Formula & Space group & System & Theory & Remark & Result & measured \\
\hline
marcasite FeS2 & Pnnm, #58 & +3% biaxial strain in the (001) plane & GGA-PBE & - & a-axis length 4.568 Å; b-axis length 5.573 Å; c-axis lattice parameter 3.343 Å; crystal density 4.681 g/cm³; average nearest-neighbour interatomic distance 2.258 Å; shortest bond length from S to its first coordination sphere 2.258 Å & FeS2 (Pnnm): a = 4.445, b = 5.425, c = 3.386 Å (diffraction, on the paper's own axes); unstrained FeS2 (marcasite, Pnnm): density = 4.887 g/cm³ (specific gravity) \\
CoMgGeO4 & Pnma, #62 & - & PBE+U & - & a-axis length 10.37 Å; b-axis length 6.121 Å; c-axis lattice parameter 4.984 Å & - \\
α-Ge3N4 & - & - & GGA-PBE & - & a-axis length 8.297 Å; c-axis lattice parameter 6.001 Å; crystal density 5.086 g/cm³; average nearest-neighbour interatomic distance 1.850 Å; shortest bond length from N to its first coordination sphere 1.843 Å; distance from N to its farthest first-shell neighbor 1.867 Å & a = 8.202, c = 5.941 Å (α), density = 5.25 g/cm³ (α) \\
SnSi4C5 & I-4m2 & - & GGA-PBE & - & a-axis length 3.188 Å; c-axis lattice parameter 22.70 Å; crystal density 4.191 g/cm³; average nearest-neighbour interatomic distance 1.934 Å; shortest bond length from Sn to its first coordination sphere 2.135 Å; distance from Sn to its farthest first-shell neighbor 2.135 Å & - \\
Mg2Zn3O5 & R-3m & at 3 GPa & GGA-PBE & - & a-axis length 3.025 Å; c-axis lattice parameter 37.04 Å; crystal density 5.513 g/cm³; average nearest-neighbour interatomic distance 2.131 Å; shortest bond length from O to its first coordination sphere 2.108 Å; distance from O to its farthest first-shell neighbor 2.160 Å & - \\
CoMnB4 & Pmm2, #25 & -1.2% biaxial strain in the (001) plane & GGA-PBEsol & - & a-axis length 2.775 Å; b-axis length 4.285 Å; c-axis lattice parameter 3.757 Å; crystal density 5.839 g/cm³; average nearest-neighbour interatomic distance 1.859 Å; shortest bond length from Mn to its first coordination sphere 2.028 Å & - \\
TiWHf2O8 & Cmm2, #35 & - & GGA-PBEsol & - & a-axis length 6.675 Å; b-axis length 6.751 Å; c-axis lattice parameter 6.187 Å; crystal density 8.537 g/cm³; average nearest-neighbour interatomic distance 1.998 Å; shortest bond length from Hf to its first coordination sphere 2.048 Å & - \\
monoclinic BaBiO3 & C2/m & - & GGA-PBE & - & a-axis length 10.74 Å; b-axis length 6.216 Å; c-axis lattice parameter 6.262 Å; crystal density 7.672 g/cm³; average nearest-neighbour interatomic distance 2.287 Å; β angle of the conventional unit cell 125.3 ° & a = 6.182, b = 6.136, c = 8.663 Å (monoclinic distorted perovskite, ceramic, 300 K, X-ray powder diffraction, on the paper's own axes); BaBiO3 (orthorhombic): density = 7.88 g/cm³ \\
Sb4S3Te3 & C2/m & - & r²SCAN+D3(BJ) & - & a-axis length 20.66 Å; b-axis length 4.085 Å; c-axis lattice parameter 6.939 Å; crystal density 5.495 g/cm³; average nearest-neighbour interatomic distance 2.755 Å; β angle of the conventional unit cell 94.25 ° & - \\
AlGa2As3 & Imm2, #44 & - & GGA-PBE & - & a-axis length 4.067 Å; b-axis length 12.19 Å; c-axis lattice parameter 5.737 Å; crystal density 4.568 g/cm³; average nearest-neighbour interatomic distance 2.484 Å & - \\
NaSbSTe & Pmm2, #25 & at 6 GPa & GGA-PBE & - & a-axis length 4.152 Å; b-axis length 5.567 Å; c-axis lattice parameter 12.34 Å; crystal density 5.316 g/cm³; average nearest-neighbour interatomic distance 2.753 Å; shortest bond length from Na to its first coordination sphere 2.679 Å & - \\
HfSiC2 & P3m1, #156 & - & GGA-PBEsol & - & a-axis length 3.304 Å; c-axis lattice parameter 10.95 Å; crystal density 7.398 g/cm³; average nearest-neighbour interatomic distance 1.971 Å & - \\
Bi2SiO5 & Cmc21 & - & GGA-PBE & - & a-axis length 15.45 Å; b-axis length 5.565 Å; c-axis lattice parameter 5.416 Å; crystal density 7.506 g/cm³; average nearest-neighbour interatomic distance 1.914 Å & a = 15.19, c = 5.314 Å (on the paper's own axes) \\
Hf3Zr2TiN6 & Cm & +1% uniaxial strain along [100] & GGA-PBE & - & a-axis length 14.10 Å; b-axis length 3.185 Å; c-axis lattice parameter 6.378 Å; crystal density 10.13 g/cm³; average nearest-neighbour interatomic distance 2.229 Å; shortest bond length from Ti to its first coordination sphere 2.198 Å & - \\
VTaSe4 & Cmmm & -0.75% uniaxial strain along [001] & GGA-PBE & - & a-axis length 8.688 Å; b-axis length 8.873 Å; c-axis lattice parameter 3.545 Å; crystal density 6.658 g/cm³; average nearest-neighbour interatomic distance 2.513 Å; shortest bond length from V to its first coordination sphere 2.475 Å & - \\
NbSb2 & C2/m, #12 & -3.6% biaxial strain in the (010) plane & r²SCAN & - & a-axis length 9.915 Å; b-axis length 3.789 Å; c-axis lattice parameter 8.095 Å; crystal density 8.492 g/cm³; average nearest-neighbour interatomic distance 2.810 Å; shortest bond length from Sb to its first coordination sphere 2.735 Å & NbSb2 (C2/m): a = 10.233, b = 3.63, c = 8.329 Å (powder X-ray diffraction, on the paper's own axes); unstrained NbSb2 (monoclinic, C2/m): density = 8.22 g/cm³ \\
Mn7KO12 & Im-3, #204 & - & PBE+U & - & a-axis length 7.482 Å & - \\
Li7AgO4 & R-3m, #166 & - & GGA-PBE & - & a-axis length 6.015 Å; c-axis lattice parameter 14.78 Å; crystal density 2.371 g/cm³; average nearest-neighbour interatomic distance 1.832 Å & - \\
ordered Ge0.25Si0.75C & R3m, #160 & at 15 GPa & GGA-PBEsol & - & a-axis length 2.858 Å; c-axis lattice parameter 34.27 Å; crystal density 4.212 g/cm³; average nearest-neighbour interatomic distance 1.791 Å; shortest bond length from C to its first coordination sphere 1.713 Å; distance from C to its farthest first-shell neighbor 1.953 Å & - \\
HoB2 & P6/mmm, #191 & - & GGA-PBE & - & a-axis length 3.263 Å; c-axis lattice parameter 3.856 Å; crystal density 8.712 g/cm³; average nearest-neighbour interatomic distance 2.154 Å; shortest bond length from B to its first coordination sphere 1.884 Å; distance from B to its farthest first-shell neighbor 1.884 Å & a = 3.281, c = 3.813 Å (AlB2 type, polycrystal, X-ray diffraction), density = 8.8 g/cm³ (AlB2 type, calculated from lattice constants) \\
Al4CdO7 & C2/c, #15 & +1.2% uniaxial strain along [100] & r²SCAN & - & a-axis length 12.79 Å; b-axis length 8.839 Å; c-axis lattice parameter 5.411 Å; crystal density 3.754 g/cm³; average nearest-neighbour interatomic distance 1.793 Å; shortest bond length from Al to its first coordination sphere 1.731 Å & - \\
PtCoRuSi6 & Imm2, #44 & -0.5% biaxial strain in the (100) plane & GGA-PBE & - & a-axis length 3.901 Å; b-axis length 5.896 Å; c-axis lattice parameter 11.46 Å; crystal density 6.596 g/cm³; average nearest-neighbour interatomic distance 2.357 Å; shortest bond length from Ru to its first coordination sphere 2.440 Å & - \\
PdSeS & P21/c, #14 & - & rev-vdW-DF2 & - & a-axis length 5.757 Å; b-axis length 7.393 Å; c-axis lattice parameter 5.686 Å; crystal density 5.968 g/cm³; average nearest-neighbour interatomic distance 2.301 Å; β angle of the conventional unit cell 90.44 ° & - \\
Si-III & - & - & r²SCAN & - & a-axis length 6.643 Å; crystal density 2.545 g/cm³; average nearest-neighbour interatomic distance 2.318 Å & a = 6.636 Å (powder), density = 2.559 g/cm³ (Si-III (gamma), cubic, metastable, after pressure release) \\
ZrW2 & Fd-3m & +1.2% uniaxial strain along [111] & GGA-PBEsol & - & a-axis length 7.589 Å; crystal density 13.95 g/cm³; average nearest-neighbour interatomic distance 2.828 Å; shortest bond length from W to its first coordination sphere 2.669 Å; distance from W to its farthest first-shell neighbor 2.697 Å; mean ε_trans -0.360 % & unstrained ZrW2 (C15, Fd-3m): a = 7.63 Å; unstrained ZrW2 (Cu2Mg type, Fd-3m): density = 14.31 g/cm³ \\
TiZr2HfO8 & P2/m, #10 & -1% biaxial strain in the (001) plane & r²SCAN & - & a-axis length 4.736 Å; b-axis length 3.153 Å; c-axis lattice parameter 9.698 Å; crystal density 6.154 g/cm³; average nearest-neighbour interatomic distance 2.031 Å; shortest bond length from Hf to its first coordination sphere 2.072 Å & - \\
Al3P2As & P3m1, #156 & -3.6% biaxial strain in the (0001) plane & GGA-PBEsol & - & a-axis length 3.776 Å; c-axis lattice parameter 9.797 Å; crystal density 2.989 g/cm³; average nearest-neighbour interatomic distance 2.347 Å; shortest bond length from As to its first coordination sphere 2.380 Å; distance from As to its farthest first-shell neighbor 2.442 Å & - \\
Mn2Sm3GeSi & Pbcm, #57 & - & GGA-PBE & - & a-axis length 5.821 Å; b-axis length 7.788 Å; c-axis lattice parameter 13.26 Å & - \\
Mg3Ni3MnO8 & R-3m & - & PBE+U & - & a-axis length 5.980 Å; c-axis lattice parameter 14.50 Å & - \\
VTi4CN4 & R3m, #160 & -0.5% uniaxial strain along [0001] & GGA-PBE & - & a-axis length 3.000 Å; c-axis lattice parameter 36.48 Å; crystal density 5.440 g/cm³; average nearest-neighbour interatomic distance 2.103 Å; shortest bond length from C to its first coordination sphere 2.071 Å; distance from C to its farthest first-shell neighbor 2.118 Å & - \\
ordered HfSi0.875Ge0.125 & C2/m, #12 & - & GGA-PBEsol & doubtful & a-axis length 9.412 Å & - \\
MgGaAlO4 & R3m, #160 & at 9 GPa & GGA-PBEsol & - & a-axis length 3.104 Å; c-axis lattice parameter 24.86 Å; crystal density 4.443 g/cm³; average nearest-neighbour interatomic distance 1.898 Å; shortest bond length from Al to its first coordination sphere 2.000 Å; distance from Al to its farthest first-shell neighbor 2.004 Å & - \\